In<sub>2</sub>Ca<sub>3</sub> (P4<sub>2</sub>/mnm) / r2SCAN / average volume per atom 31 Å3/atom
IrScY (C2/m) / r2SCAN / average volume per atom 23 Å3/atom
C<sub>2</sub>H<sub>3</sub>KN<sub>8</sub>O<sub>2</sub> (P-1) / r2SCAN+rVV10 / average volume per atom 11 Å3/atom; vs experimental value: volume = 11.16 Å³/atom (293 K, diffraction)
WIr2Pt (Ama2) / r2SCAN / average volume per atom 15 Å3/atom
C6H4CdNO5P (P21/c) / r2SCAN+rVV10 / average volume per atom 11 Å3/atom; vs experimental value: volume = 10.92 Å³/atom (293 K, diffraction)
6H-rubidium magnesium chloride (P6<sub>3</sub>/mmc) / r2SCAN+rVV10 / average volume per atom 25 Å3/atom; vs experimental value: volume = 25.54 Å³/atom (diffraction)
BiZn<sub>2</sub>Ca<sub>5</sub> (I4/mcm) / r2SCAN / average volume per atom 30 Å3/atom
Zr3Pd3Bi4 (I-43d) / r2SCAN / average volume per atom 22 Å3/atom
Hf4C3S (P63/mmc) / r2SCAN / average volume per atom 14 Å3/atom
RuTa<sub>3</sub> (Cmcm) / r2SCAN / average volume per atom 17 Å3/atom
KV2SbO8 (C2/m) / r2SCAN / average volume per atom 16 Å3/atom
Zn<sub>2</sub>PtPd (P4/mmm) / r2SCAN / average volume per atom 14 Å3/atom
Mo<sub>6</sub>NiTe<sub>8</sub> (P1) / r2SCAN / average volume per atom 25 Å3/atom
InNaCs<sub>2</sub>Br<sub>4</sub> (P2/m) / r2SCAN+rVV10 / average volume per atom 38 Å3/atom
ScBi<sub>2</sub>Tl<sub>3</sub>Se<sub>6</sub> (C2/m) / r2SCAN+rVV10 / average volume per atom 28 Å3/atom
barium iridate (BaIrO<sub>3</sub>) (Cmcm) / r2SCAN / average volume per atom 13 Å3/atom; vs experimental value: BaIrO3 (Pm-3m): volume = 13.79 Å³/atom (diffraction)